Computed values

r²SCAN+D3(BJ)-ATM predicts that a free-standing 2D crystal of BN has an E_vac − E_CBM of 0.81 eV.
rev-vdW-DF2 gives WZrS2Se2 in P3m1 a mean density of states in a window of roughly ±0.2 eV centred on EF of 0.329 states/eV per atom.
GGA-PBEsol predicts that Pb2ZrSnO6 in R3m, No. 160 has a volume per atom of 14.1 Å3/atom.
PET-MAD-S 1.6 (machine-learned potential) gives C5Si7 in Cm, No. 8 (remark: without LO-TO splitting) a highest-frequency Γ mode without LO–TO splitting of 896 cm⁻¹.
GGA-PBE predicts that rock-salt LiBr in Fm-3m, No. 225 has a volume per atom of 20.9 Å3/atom. In the lab, LiBr (Fm-3m) shows a volume of 20.81 Å³/atom (diffraction).
SCAN predicts that ScInGaN3 in P3m1, No. 156 (under biaxial strain of -0.8% in the (10-10) plane) (remark: doubtful) has an electron band mass of 0.41 m_0.
r2SCAN meta-GGA predicts that SiMo4Ge7 in Pm has a computed bandgap of 0.00 eV.
GGA-PBEsol predicts that K5AgTe3 in P-62m (at 0.5 GPa) has a computed bandgap of 1.16 eV.
r²SCAN+rVV10 gives HfZrTiO6 in P3m1 a computed Eg^dir of 2.367 eV.
GGA-PBE gives a free-standing 2D crystal of InSe (under an in-plane biaxial strain of +0.75%) an E_vac − E_CBM of 4.67 eV.
GGA-PBEsol predicts that SrSnO3 in Imma has a computed bandgap of 1.86 eV. Measurements on SrSnO3 (perovskite, Pnma) find an optical gap of 4.06 eV.
GGA-PBE gives a free-standing 2D crystal of SnBiSbTe4 a directionally averaged hole effective mass (harmonic mean) of 0.448 m_0.
r2SCAN meta-GGA predicts that MoFeGa in I4mm, No. 107 (+1.2% axial strain in the [001] direction) (remark: doubtful) has a mean density of states in a window of roughly ±0.2 eV centred on EF of 0.694 states/eV per atom and a mean Fermi velocity ⟨vF⟩ of 3.140 10⁵ m/s.
SevenNet-0 (machine-learned potential) predicts that WMo3N4 in P-6m2, No. 187 (+3% axial strain in the [1-100] direction) has a volume per atom of 10.3 Å3/atom.
DFT-LDA gives Sr3ZrTi2O9 in Cmmm, No. 65 (under biaxial strain of -1.5% in the (001) plane) an electron band mass of 0.57 m_0.
r2SCAN meta-GGA predicts that VNiSi in F-43m, No. 216 has a single-crystal elastic constant C12 of 155.2 GPa, a single-crystal elastic constant C44 of 72.43 GPa, a maximum atom-resolved spin moment of 0.958 μB, a Poisson's ratio (Voigt–Reuss–Hill average) of 0.349, a vL (polycrystal) of 6.985 km/s and a shear sound speed (polycrystalline) of 3.364 km/s.
GGA-PBE gives BaCo6As4 in P-6m2 an a-axis lattice constant of 6.942 Å and a lattice parameter c of 3.757 Å.
GGA-PBE predicts that TiTaAl6 in P4/mmm, No. 123 (under biaxial strain of +0.5% in the (001) plane) has an a-axis lattice constant of 3.868 Å, a lattice parameter c of 8.606 Å, a density of 5.038 g/cc, an average distance from each atom to its closest neighbor of 2.735 Å, a shortest Al–X distance (X in the first shell) of 2.735 Å and a distance from aluminum to the furthest atom in its first coordination sphere of 2.901 Å.
AM05 predicts that Mn6InGaC2 in P4/mmm, No. 123 (under biaxial strain of +3% in the (001) plane) has a mean density of states in a window of roughly ±0.2 eV centred on EF of 0.958 states/eV per atom, a spin polarization around the Fermi energy of -41.86 % and a maximum atom-resolved spin moment of 2.209 μB.
SevenNet-l3i5 (machine-learned potential) gives MoAl3 in I4/mmm, No. 139 a formation energy per atom of -0.38 eV per atom.
GGA-PBE gives ZnCdO2 in P4/mmm, No. 123 a density of 7.169 g/cc, an average distance from each atom to its closest neighbor of 2.293 Å, an a-axis lattice constant of 3.255 Å, a lattice parameter c of 4.586 Å and an avg. NN distance at the Zn site (6 neighbors) of 2.299 Å.
DFT-LDA predicts that TlGaCl2Br2 in C2/m (remark: doubtful: it includes the strain energy of another functional's geometry) has a formation energy per atom of -1.08 eV per atom.
r²SCAN+rVV10 predicts that ReCu2Cl6 in R-3, No. 148 (remark: not the ground state) has a directionally averaged hole effective mass (harmonic mean) of 2.105 m_0 and a maximum atom-resolved spin moment of 1.732 μB.
DFT-LDA predicts that Ti3Zr2N5 in R-3m, No. 166 has a volume per atom of 10.1 Å3/atom.
SevenNet-0 (machine-learned potential) predicts that Zr2CIn MAX phase in P63/mmc, No. 194 has a volume per atom of 18.6 Å3/atom.
r²SCAN+rVV10 gives CdSnO2 in P4/nmm, No. 129 a volume per atom of 15.9 Å3/atom.
AM05 gives W2MoN3 in P3m1, No. 156 (+2% biaxial (0001) strain at constant perpendicular cell length) (remark: doubtful) a ΔE vs. the undeformed cell of 16.96 meV atom⁻¹.
GFN1-xTB (tight binding) predicts that Al2PAs in Cm (-1.6% biaxial strain in the (001) plane) has a ΔE vs. the undeformed cell of 5.138 meV atom⁻¹ and a mean biaxial stress (tension positive) of -2.456 GPa.
GGA-PBEsol predicts that a sheet of ZrTi3Te4P2 has an a-axis lattice constant of 3.635 Å, a unit-cell parameter b of 6.303 Å, an average distance from each atom to its closest neighbor of 2.595 Å, a z_max − z_min of the atomic positions of 6.415 Å, a shortest Ti–X distance (X in the first shell) of 2.439 Å and a distance from titanium to the furthest atom in its first coordination sphere of 2.809 Å.
GGA-PBE predicts that HfWC2 in R-3m, No. 166 (+1% axial strain in the [1-100] direction) has a mean density of states in a window of roughly ±0.2 eV centred on EF of 0.286 states/eV per atom, a mean Fermi velocity ⟨vF⟩ of 5.991 10⁵ m/s, a ΔE vs. the undeformed cell of 1.657 meV atom⁻¹ and a stress along the uniaxial loading direction (positive for tension) of 4.707 GPa.
GGA-PBE gives La2RuAlO6 in I4/m, No. 87 a mean density of states in a window of roughly ±0.2 eV centred on EF of 0.429 states/eV per atom, a spin polarization around the Fermi energy of -89.27 % and a maximum atom-resolved spin moment of 0.682 μB.
GGA-PBEsol gives GaAlP2 in R3m, No. 160 an εs of 11.6.